| Crystal | Symmetry | Case | Functional | Result | observed |
|---|---|---|---|---|---|
| NbO6Pb2Sc | No. 38 | - | GGA-PBE | length of lattice vector a 8.110 angstrom; lattice parameter b 5.889 angstrom; length of lattice vector c 6.023 angstrom; density 7.484 g/cm3; mean distance to the closest neighbouring atom 2.043 angstrom | - |
| Al2Ga2N3Sb | No. 156 | - | SCAN | average DOS within approximately ±0.2 eV of the Fermi level 0.155 states/eV per atom | - |
| BrClN2Ti2 | No. 25 | - | PBE+D3(BJ) | formation energy per atom -1.57 eV per atom | - |
| O6PbSnSrTi | No. 131 | - | MACE-MPA-0 (machine-learned potential) | bulk elastic modulus 156 GPa | - |
| CrGe2LiO6 | No. 15 | - | PBE+U | cell volume per atom 11.6 Å³ per atom | CrGe2LiO6 (P21/c): volume 10.79 Å³/atom (295 K, diffraction) |
| Cl2O2TiZn | No. 25 | - | vdW-DF-cx | cell volume per atom 16.8 Å³ per atom | - |
| wurtzite MgTe | - | (0001)-plane biaxial strain: -2.4% | LDA | E(ε) − E(0) 7.753 meV atom⁻¹; mean in-plane stress σ_∥ (positive = tensile) -1.600 GPa | - |
| Na3Bi | Fm-3m | - | GGA-PBEsol | Voigt–Reuss–Hill shear modulus 10.07 GPa; polycrystalline Young's modulus (Hill) 25.94 GPa; elastic stiffness constant C11 23.73 GPa; elastic stiffness constant C12 18.60 GPa; elastic stiffness constant C44 22.74 GPa; Poisson's ratio from the Hill-averaged bulk and shear moduli 0.287 | - |
| Al2InN3 | No. 156 | (0001)-plane biaxial strain: -3% | GGA-PBEsol | calculated direct band gap 0.945 eV | - |
| AgCs2I6Lu | No. 225 | - | HSE06@PBE | calculated direct band gap 3.242 eV | - |
| In2AlN3 | P3m1 | - | GGA-PBE | cell volume per atom 14.2 Å³ per atom | - |
| KMgYN2 | P-4m2 | at 4 GPa | GGA-PBEsol | minimum optical phonon frequency ω_min at the Γ point (imaginary modes negative) 68.58 cm⁻¹; mean electronic dielectric constant ε_∞ 4.864; n_∞ (orientational average) 2.206 | - |